Calculated properties

Task: estimate the DFT (PBEsol) result for ZnAl4As4S (R3m) (+2.4% biaxial strain in the (0001) plane).
Answer: strain energy per atom 11.78 meV atom⁻¹ and mean in-plane stress σ∥ (positive = tensile) 3.429 GPa

Task: estimate the HSE06 hybrid DFT result for RhPt5 (Cmmm) (+3% biaxial strain in the (010) plane).
Answer: calculated band gap 0.00 eV

Task: estimate the OFR2 result for Zr₂CS (R3m, No. 160) (remark: doubtful: the average over energy may be far from the value at the Fermi level itself, and can even change the other way).
Answer: density of states N(E) averaged over approximately EF ± 0.2 eV 0.121 states/eV per atom

Q: What does r2SCAN meta-GGA give for Al₇P₅Sb₂ (R3m, No. 160)?
A: The calculated minimum direct energy gap is 1.136 eV.

Q: What does vdW-DF-C09 give for La₅PdSn₂ (I4/mmm, No. 139) (remark: doubtful: it includes the strain energy of another functional's geometry)?
A: The ΔEf is -0.50 eV atom⁻¹.

Q: What does SCAN+rVV10 give for TaRu5Si4 (P4/mmm) (at 2 GPa)?
A: The atomic volume is 12.7 Å³/atom.

Q: What does SOGGA give for LaSF (P4/nmm, No. 129)?
A: The atomic volume is 18.2 Å³/atom.
Experimentally, it has a volume of 18.96 Å³/atom (diffraction).

Task: estimate the PET-MAD-S 1.6 (machine-learned potential) result for In₃BN₂As₂ (Cm, No. 8).
Answer: wavenumber of the lowest-lying optical phonon at the Brillouin zone centre (negative if imaginary) 68.41 1/cm

Task: estimate the LAK result for SrPt₂GaAl (I4̄m2, No. 119).
Answer: atomic volume 20.6 Å³/atom

Task: estimate the DFT-LDA result for B₄N₂AsP (Pm, No. 6) (remark: doubtful: it includes the strain energy of another functional's geometry).
Answer: ΔEf -0.32 eV atom⁻¹

Task: estimate the HSE06 hybrid DFT result for BaScSiF (P4/nmm, No. 129) (+1.5% (100) biaxial strain) (remark: without LO-TO splitting).
Answer: maximum zone-center phonon frequency (no LO-TO splitting) 317 1/cm

Q: What does DFT (PBEsol) give for Ti₂ZnSn (P4/mmm, No. 123)?
A: The elastic-constant Debye temperature TD is 325.5 K.

Task: estimate the HSE06 hybrid DFT result for Mo₆RuCu (Pm3̄, No. 200) (remark: doubtful: it includes the strain energy of another functional's geometry).
Answer: ΔEf 0.18 eV atom⁻¹

Q: What does r2SCAN meta-GGA give for HfPtSi (Pnma)?
A: The ΔEf is -1.17 eV atom⁻¹.

Q: What does DFT (PBEsol) give for CuPt3Cd8 (Pm-3m)?
A: The density of states N(E) averaged over approximately EF ± 0.4 eV is 0.369 states/eV per atom, the arithmetic mean of the Voigt and Reuss shear moduli is 12.28 GPa, the modulus of elasticity (Hill average) is 35.19 GPa, the frequency of the highest optical mode at Γ in the computed cell is 167.5 1/cm, the mixing energy relative to PtCd₂ and CuCd₂ in the Fm3̄m structure is 6.610 meV atom⁻¹ and the ν_VRH is 0.433.

Task: estimate the DFT (PBEsol) result for AcHgO₆I (P312, No. 149) (+1% (101̄0) biaxial strain).
Answer: strain energy per atom 1.081 meV atom⁻¹ and mean in-plane stress σ∥ (positive = tensile) 1.109 GPa

Q: What does r2SCAN meta-GGA give for Sc₂InAl₂N₅ (R3̄m, No. 166) (P = 8 GPa)?
A: The calculated band gap is 1.26 eV.

Task: estimate the HSE06 hybrid DFT result for Cu₅Ge (R32, No. 155) ((0001) plane strained biaxially by +2.4%, remaining dimensions unchanged) (remark: without LO-TO splitting).
Answer: maximum zone-center phonon frequency (no LO-TO splitting) 211 1/cm

Task: estimate the PET-OMAD-S (machine-learned potential) result for In5Ga2N7 (R3m).
Answer: elastic tensor component C44 47.51 GPa, ν_VRH 0.320, empirically predicted hardness HV 8.615 GPa, longitudinal sound speed in the polycrystalline material 5.666 km/s, transverse wave speed cT in a polycrystalline solid 2.915 km/s and elastic-constant Debye temperature TD 400.1 K

Q: What does HISS give for Y2Ir3Ga (R-3m)?
A: The density of states N(E) averaged over approximately EF ± 0.2 eV is 0.383 states/eV per atom.

Q: What does PET-OMAD-S (machine-learned potential) give for TaRuN (P4/nmm, No. 129)?
A: The atomic volume is 11.8 Å³/atom.

Task: estimate the r2SCAN+rVV10 result for FeC₂N₂S₂ (C2/m, No. 12) (ε_[100] = -0.75%, uniaxial) (remark: not the ground state).
Answer: magnetic moment per atom 0.57 μB/atom

Q: What does HSE06 hybrid DFT give for Sn₂GeC₉ (P3m1, No. 156)?
A: The calculated band gap is 0.00 eV.

Q: What does DFT (PBEsol) give for Mg₅S₂Se₂Te (R3m, No. 160)?
A: The wavenumber of the lowest-lying optical phonon at the Brillouin zone centre (negative if imaginary) is 29.12 1/cm, the mean clamped-ion dielectric constant is 4.793 and the n∞ (orientational average) is 2.189.

Q: What does r2SCAN+D3(BJ) give for calcium ferrite-type CaAl₂O₄ (Pnma, No. 62)?
A: The static relative permittivity is 10.9.

Q: What does BLYP give for Y₃Au₂Si (P4/mmm, No. 123)?
A: The density of states N(E) averaged over approximately EF ± 0.2 eV is 0.807 states/eV per atom.

Q: What does MACE-MPA-0 (machine-learned potential) give for ZnCd₂S₂Te (Cm, No. 8)?
A: The mixing energy relative to Zn₃S₂Te and Cd₃S₂Te in the Imm2 structure is 10.84 meV atom⁻¹.

Task: estimate the r2SCAN meta-GGA result for NbV₃Ni₄ (I4mm, No. 107).
Answer: ΔEf -0.13 eV atom⁻¹

Q: What does r2SCAN meta-GGA give for SrRh₄P₃ (P4/mmm, No. 123)?
A: The density is 7.390 g/cm³, the average nearest-neighbor distance is 2.444 Å, the a is 3.922 Å, the lattice constant c is 8.652 Å and the average nearest-neighbor distance at the 16-coordinate Sr site is 3.380 Å.

Task: estimate the PET-OMAD-S (machine-learned potential) result for Al₅Sb₂As₃ (Cm, No. 8) (remark: without LO-TO splitting).
Answer: maximum zone-center phonon frequency (no LO-TO splitting) 349 1/cm

Q: What does r2SCAN meta-GGA give for AuAg₂Sn (I4̄m2, No. 119)?
A: The ΔEf is -0.01 eV atom⁻¹.

Task: estimate the WC result for CaCo2SiPb (I4mm).
Answer: density of states N(E) averaged over approximately EF ± 0.2 eV 0.430 states/eV per atom